First-principles data

r²SCAN run on IrMg4Sr (Pmma) finished: volume per atom = 24 A^3/atom
r²SCAN run on SnAg2Ca3 (P4/mmm) finished: volume per atom = 26 A^3/atom
r²SCAN run on BiZr2Sc2As (I4mm) finished: volume per atom = 22 A^3/atom
r²SCAN run on SnY6Si2 (Immm) finished: volume per atom = 26 A^3/atom
r2SCAN+rVV10 run on PaSr2Na3S6 (C2/m) finished: volume per atom = 24 A^3/atom
r2SCAN+U+rVV10 run on RbMnGeBr5 (C2/c) finished: volume per atom = 34 A^3/atom
r2SCAN+rVV10 run on C12H12Cl2N4O4Pd (Cc) finished: volume per atom = 11 A^3/atom
r²SCAN run on Li2AlCO7P (P21/m) finished: volume per atom = 10 A^3/atom
r2SCAN+rVV10 run on CuTlK2Cl4 (Cmcm) finished: volume per atom = 28 A^3/atom
r2SCAN+rVV10 run on SnAgP2Se6 (C2) finished: volume per atom = 25 A^3/atom
r2SCAN+U run on Mo3LiO8 (C2/m) finished: volume per atom = 14 A^3/atom
r2SCAN+rVV10 run on Ta2CSb2 (R-3m) finished: volume per atom = 20 A^3/atom
r2SCAN+rVV10 run on YLa3P4 (Cmmm) finished: volume per atom = 26 A^3/atom
r2SCAN+U+rVV10 run on SnMnRbBr5 (C2/c) finished: volume per atom = 36 A^3/atom
r2SCAN+rVV10 run on K3HBrCl (P21/m) finished: volume per atom = 29 A^3/atom
r²SCAN run on Pt6Ni2Fe (Fmmm) finished: volume per atom = 14 A^3/atom
r2SCAN+rVV10 run on CuC5NH5Cl3 (P-1) finished: volume per atom = 12 A^3/atom; vs experimental value: volume = 12.58 Å³/atom (293 K, diffraction)
r2SCAN+U run on KMnAlF6 (Pnma) finished: volume per atom = 13 A^3/atom
r²SCAN run on CrRh6Ir (P4/mmm) finished: volume per atom = 14 A^3/atom
r2SCAN+rVV10 run on Ac4BCl5 (Immm) finished: volume per atom = 31 A^3/atom
r²SCAN run on Nb3CP (Cmcm) finished: volume per atom = 14 A^3/atom
r²SCAN run on UCuBaS4 (P21/m) finished: volume per atom = 23 A^3/atom
r2SCAN+U run on PuY3Rb4O8 (R-3m) finished: volume per atom = 17 A^3/atom
r2SCAN+rVV10 run on tellane (H2Te) (P21/m) finished: volume per atom = 19 A^3/atom
r²SCAN run on SrMg2Cu2 (C2/m) finished: volume per atom = 23 A^3/atom
r2SCAN+rVV10 run on MnSr2Te3 (Pnma) finished: volume per atom = 33 A^3/atom
r2SCAN+rVV10 run on In2SrSe4 (I422) finished: volume per atom = 29 A^3/atom
r2SCAN+rVV10 run on C11H9FN2O2 (P-1) finished: volume per atom = 9 A^3/atom
r²SCAN run on ordered Sc3SbTe0.5Se1.5 (C2/m) finished: volume per atom = 23 A^3/atom
r²SCAN run on Ga5Mg (Cmmm) finished: volume per atom = 18 A^3/atom
r²SCAN run on PdMoNb14 (P4/mmm) finished: volume per atom = 18 A^3/atom
r2SCAN+rVV10 run on Hg3Cs2I8 (Cm) finished: volume per atom = 45 A^3/atom; vs experimental value: volume = 45.23 Å³/atom (294 K, diffraction)